Simulation summary

Formula, Symmetry, System, Method, Remark, ΔHf [eV/atom], measured
intermetallic NbNi4, R-3m, -, PBEsol, -, 0.14, -
ordered In0.625Ga0.375As, Pm, -, r2SCAN, -, -0.39, -
cobalt vanadium silicide Co6VSi4, P-6m2, -, PBEsol, -, -0.48, -
Sc4SiGeS2, P2/m, -, r2SCAN-L, -, -1.42, -
intermetallic LaPt4CuGa2, R-3m, -, r2SCAN, -, -0.79, -
Mg4CdS4Te, I4/m, -, PBEsol, -, -1.13, -
AgAl3Bi2Se2, P-4m2, -, PBEsol, -, -0.16, -
intermetallic Co2MnNi6, C2/m, -, PBEsol, -, 0.01, -
Ga2InZn3Ru8Ti2, I4/mmm, -, LDA, doubtful: it includes the strain energy of another functional's geometry, -0.20, -
Fe2Sr2OSe2F2, I4/mmm, spins ferromagnetic, LDA, doubtful: it includes the strain energy of another functional's geometry, -2.22, -
intermetallic YVNi2Sn2, R3m, -, r2SCAN, -, -0.44, -
strontium lanthanum indium telluride Sr2LaInTe4, P2/m, -, LDA, doubtful: it includes the strain energy of another functional's geometry, -1.32, -
Zr4CoSe8, C2/m, -, PET-OMat-S (machine-learned potential), -, -1.20, -
intermetallic CsRb3Zn2Sn2, Pm, -, LDA, -, -0.18, -
Ge6Se5Te, C2/m, -, PET-MAD-S 1.6 (machine-learned potential), -, -0.12, -
K2GeF6, Fm-3m, -, MS-B86bl, -, -2.64, "K2GeF6 (P-3m1): formation enthalpy = -2603 kJ/mol (at 298 K, by solution calorimetry)"
Co6Zn3Al2Ga, Cmmm, -, PET-OMat-S (machine-learned potential), -, -0.26, -
LiGaSTe, P3m1, -, r2SCAN+D3(BJ), -, -0.48, -
Al4Ga2Sb3As3, Cm, -, PBEsol, -, -0.20, -
ordered Cs1.5Li1.5As, R-3m, -, MACE-MPA-0 (machine-learned potential), -, -0.45, -
CdSeO4, Cmcm, -, PBEsol, -, -0.91, CdSeO4 (phase not stated): formation enthalpy = -151.3 kcal/mol (298 K)
monoclinic Cu2GeS3, -, -, MS0, doubtful: it includes the strain energy of another functional's geometry, -0.31, formation enthalpy = -214 kJ/mol (by electromotive force measurements)
MoPdTe4, P21/c, -, HSE06, -, -0.22, -
YFeIn, C2/m, -, vdW-DF-cx, doubtful: it includes the strain energy of another functional's geometry, -0.17, -